Simulation summary

| Crystal | Space group | Method | Remark | Result | measured |
|---|---|---|---|---|---|
| La$_{2}$MnPd$_{3}$Sb$_{4}$ (lanthanum manganese palladium antimonide) | P-4m2 | r²SCAN | - | quadrupole coupling size (Mn) 8.97 MHz; highest NQR line (Mn) 2.69 MHz | - |
| layered perovskite Sr2RuO4 | I4/mmm | r²SCAN | - | interband ε2 (0.5 eV) 0.63; interband ε2 (0.75 eV) 0.14; interband ε2 (1 eV) 0.07; interband ε2 (1.25 eV) 0.02; interband ε2 (1.5 eV) 0.01; interband ε2 (2 eV) 0.09 | - |
| Bi4MnSe7 | Cm | r2SCAN+rVV10 | - | density 7.25 g/cm³ | - |
| KNa2BiBr6 | R3 | r2SCAN+rVV10 | - | mean Bader charge (K) 0.85 e; mean Bader charge (Na) 0.87 e; mean Bader charge (Bi) 1.55 e; mean Bader charge (Br) -0.69 e | - |
| pyrochlore samarium dititanate | - | r²SCAN | 4f levels left out | gap slope with pressure 14.8 meV/GPa; calculated gap slope with log volume -3.01 eV; calculated least direct gap slope with log volume -2.46 eV; hydrostatic bulk modulus 202 GPa | bulk modulus 185.4 GPa (pyrochlore, single crystal, single-crystal high-pressure XRD) |
| La$_{2}$TaIr$_{4}$Ge$_{3}$ (lanthanum tantalum iridium germanide) | P-4m2 | r²SCAN | - | resistivity times mean free path along worst axis 73.3 ×10⁻¹⁶ Ω m² | - |
| B2 ZrPd | Pm-3m | r²SCAN | - | plasma frequency 6.68 eV; rms Fermi velocity 5.43 ×10⁵ m/s; resistivity times mean free path 6.22 ×10⁻¹⁶ Ω m² | - |
| C12H12Br2N2Zn | P-1 | r2SCAN+rVV10 shifted to the HSE06 gap | - | refractive index at long wavelengths 1.76; electronic permittivity 3.08; refractive index at 589 nm 1.79; birefringence at long wavelengths 0.179; birefringence at 589 nm 0.194; Abbe number 28 | - |
| Ni$_{4}$ZnN (nickel zinc nitride) | C2/c | r²SCAN | - | quadrupole coupling size (N) 0.490 MHz; highest NQR line (N) 0.489 MHz | - |
| Tl2CuCl2F2 | Cmce | r2SCAN+U+rVV10 | - | mean Bader basin volume (Tl) 27.3 Å³; mean Bader basin volume (Cu) 10.2 Å³; mean Bader basin volume (Cl) 28.5 Å³; mean Bader basin volume (F) 13.0 Å³ | - |
| MnVS4 | P2/m | r2SCAN+rVV10 | - | mean interband ε2 from 800 to 2500 nm 14 | - |
| C$_{8}$H$_{10}$Cl$_{2}$O$_{4}$Pb$_{2}$ | P2$_{1}$/c | r2SCAN+rVV10 | - | distance to the next valence band 0.16 eV | - |
| Y-Rh-Al compound YRhAl | P-62m | r²SCAN | - | nearest neighbours (Rh–Al) 2.60 Å; nearest neighbours (Y–Rh) 2.91 Å | - |
| HoMn$_{2}$Si$_{2}$ (holmium manganese silicide) | I4/mmm | r²SCAN | - | mean Bader basin volume (Ho) 15.3 Å³; mean Bader basin volume (Mn) 13.0 Å³; mean Bader basin volume (Si) 18.3 Å³ | - |
| Tl$_{2}$Gd$_{3}$Cu$_{5}$S$_{8}$ (thallium gadolinium copper sulfide) | Cm | r²SCAN | - | mean Bader charge (Tl) 0.64 e; mean Bader charge (Gd) 1.86 e; mean Bader charge (Cu) 0.45 e; mean Bader charge (S) -1.14 e | - |
| Cu$_{12}$Ge$_{3}$Si | P4/mmm | r²SCAN | - | interband ε2 (3 eV) 8.4; interband ε2 (5 eV) 7.5 | - |